| compound | space group | functional | result | expt. |
|---|---|---|---|---|
| cubic GdPd2Pb | #225 | r2SCAN meta-GGA | modulus of rigidity (G) 17.1 GPa; E 49 GPa | - |
| orthorhombic WP2 (tungsten diphosphide) | #36 | r2SCAN meta-GGA | calculated Eg 0.0 eV | band gap 0 eV (a metal, no gap) |
| monoclinic Pd2IBrCl2 | #7 | r2SCAN+rVV10 | ρ 5.36 g/cm3; crystal binding energy relative to isolated atoms 2.91 eV atom⁻¹ | - |
| cubic K2Ba2S3 | #199 | r2SCAN meta-GGA | atomic volume 30 Å^3/atom | - |